DFT results

| crystal | space group | system | theory | remark | result | experimental value |
|---|---|---|---|---|---|---|
| Na₄H₃F | P4/mmm | strained +1.5% in shear between [110] and [001] | GGA-PBEsol | without LO-TO splitting | maximum zone-center phonon frequency (no LO-TO splitting) 895 cm-1 | - |
| Sc7InN8 | P2/m | +3% biaxial strain in the (001) plane | PET-OMat-S+D3(BJ) (machine-learned potential) | - | V/N 11.9 A^3/atom | - |
| Tl₂Pb₂CuO₆ | I4/mmm | P = 7.5 GPa | GGA-PBE | - | cell length a 3.747 Å; cell parameter along the c axis 22.55 Å; theoretical density 10.30 g/cc; mean nearest-neighbor separation 2.092 Å; shortest center-to-vertex distance in the O coordination polyhedron 1.874 Å; longest O bond length in the first coordination shell 2.076 Å | - |
| Y₃GeN₃O₂ | Fmm2 | - | GGA-PBEsol | - | V/N 12.3 A^3/atom | - |
| Cs₂Nb₂I₃Br₃ | Amm2 | - | GGA-PBE | - | average electron effective mass 1.61 m0 | - |
| SiGeP₂O | P2₁ | (010) biaxial strain, ε = +0.5% | HSE06@PBE | - | computed direct band gap 2.252 eV | - |
| Mg2SnGeN4 | Pc | - | PET-MAD-S 1.6+D3(BJ) (machine-learned potential) | - | min. optical phonon freq. at Γ (imag. as negative) 133.9 cm-1 | - |
| Sr₁₀Ge₃Si₃ | F222 | (100) biaxial strain, ε = +3% | GGA-PBEsol | doubtful | electronic DOS in a window of about ±0.4 eV centered on the Fermi energy 0.475 states/eV per atom | - |
| Ba₂SrTi₃O₉ | Cm | (001) biaxial strain, ε = +0.5% | GGA-PBE | doubtful | reciprocal of the direction-averaged inverse hole effective mass 1.523 m0 | - |
| Li3Fe3NbO8 | R-3m | -1.5% uniaxial strain along [0001] | GGA-PBE | - | net magnetic moment μ 0.93 μB/atom | - |
| Sn₂Ge₂SeSTe₂ | Pm | (001) biaxial strain, ε = +3% | r²SCAN+rVV10 | doubtful | E_strain 9.860 meV atom⁻¹ | - |
| LaMnGa₂ | P4/mmm | +2.4% biaxial strain in (001), no Poisson relaxation | GGA-PBEsol | - | net magnetic moment μ 0.82 μB/atom | - |
| Ru₃Ir₂Co | P-3m1 | uniaxially strained by -1.5% along [0001] | GGA-PBEsol | - | V/N 13.1 A^3/atom | - |
| TiWO₅ | Amm2 | - | PET-OMAD-S (machine-learned potential) | without LO-TO splitting | maximum zone-center phonon frequency (no LO-TO splitting) 839 cm-1 | - |
| TaNbO₅ | I4mm | - | GGA-PBE | - | V/N 19.2 A^3/atom | - |
| Pb₂ZrTiO₆ | P4/mmm | P = 5 GPa | CHGNet 0.3.0 (machine-learned potential) | - | V/N 13.4 A^3/atom | - |
| Sn3Ge3N8 | R-3m | - | r²SCAN | doubtful | cell parameter along the c axis 14.94 Å | - |
| VMnP | P4/nmm | +2% biaxial strain in the (110) plane | GGA-PBEsol | - | electronic DOS in a window of about ±0.2 eV centered on the Fermi energy 0.818 states/eV per atom; near-EF spin polarization -25.44 %; largest on-site spin moment 1.573 μ_B | - |
| hcp Tm | - | uniaxially strained by -1% along [11-20] | GGA-PBEsol | - | electronic DOS in a window of about ±0.2 eV centered on the Fermi energy 8.543 states/eV per atom; Fermi velocity averaged over the Fermi surface 0.437 10⁵ m/s; near-EF spin polarization -88.57 %; largest on-site spin moment 1.205 μ_B; σ (uniaxial, tension positive) -0.243 GPa | unstrained Tm (hexagonal, P63/mmc): ordered moment 7 μB (for Tm, neutron diffraction) |
| Ni₂OSCl₂ | Pmm2 | - | revTPSS | - | electronic DOS in a window of about ±0.2 eV centered on the Fermi energy 0.411 states/eV per atom; near-EF spin polarization 28.51 %; largest on-site spin moment 0.570 μ_B | - |
| AlTaO4 | Cmc21 | +1.5% biaxial strain in the (001) plane | GGA-PBEsol | - | cell length a 3.673 Å; lattice constant b 16.17 Å; cell parameter along the c axis 4.850 Å; theoretical density 6.269 g/cc; mean nearest-neighbor separation 1.845 Å; shortest center-to-vertex distance in the Ta coordination polyhedron 1.819 Å | unstrained AlTaO4 (alumotantite, Pbcn): density 7.47 g/cm³ |
| CdZnBr₄ | - | 2D sheet, using the CdZnCl₄ cell parameters | GGA-PBE | doubtful | reciprocal of the direction-averaged inverse hole effective mass 0.719 m0 | - |
| NbWS₄ | Cm | - | PBE+D3(BJ) | - | shortest center-to-vertex distance in the S coordination polyhedron 2.406 Å; longest S bond length in the first coordination shell 2.465 Å | - |
| TaMo₃C₄ | Pm-3m | - | GGA-PBE | - | Voigt–Reuss–Hill shear modulus 178.8 GPa; E_Hill 454.2 GPa; elastic constant C12 158.2 GPa; elastic constant C44 139.4 GPa | - |
| NbTa2C3 | P-3m1 | - | MACE-MPA-0 (machine-learned potential) | - | V/N 11.3 A^3/atom | - |
| TaTe₂ | P6₃/mmc | - | PET-OMAD-S (machine-learned potential) | doubtful: it includes the strain energy of another functional's geometry | E_f -0.35 eV/atom | - |
| Tl3MnF6 | R-3 | - | PBE+U | - | E_f -2.34 eV/atom | - |
| Si₂GeSn | P3m1 | (0001) biaxial strain, ε = -1.5% | GGA-PBE | - | min. optical phonon freq. at Γ (imag. as negative) 55.06 cm-1 | - |
| 6H-SiC | P6₃mc | input structure in space group P63mc | SevenNet-l3i5+D3(BJ) (machine-learned potential) | - | V/N 10.3 A^3/atom | volume 10.36 Å³/atom (6-layer polytype, diffraction) |
| rock-salt TiN | Fm-3m | - | GGA-PBE | without LO-TO splitting | maximum zone-center phonon frequency (no LO-TO splitting) 505 cm-1 | - |
| α-Mg₃Sb₂ | - | (10-10) biaxial strain, ε = -3% | LAK | without LO-TO splitting | maximum zone-center phonon frequency (no LO-TO splitting) 258 cm-1 | - |
| SrMgSe2 | R-3m | - | HSE06@PBE | - | computed direct band gap 3.301 eV | - |